Simulation summary

DFT (LDA) predicts that FePd4Au (space group Pmmm) (spins up-up-down-down) has a calculated band gap Eg of 0.00 eV. PET-MAD-S 1.6 (machine-learned potential) gives Ba3Ge4 (space group Cmmm) (-0.5% biaxial strain in the (001) plane) a volume of 31.2 Å³/atom. In experiments on unstrained Ba3Ge4 (Cmmm), the volume is 31.12 Å³/atom (diffraction).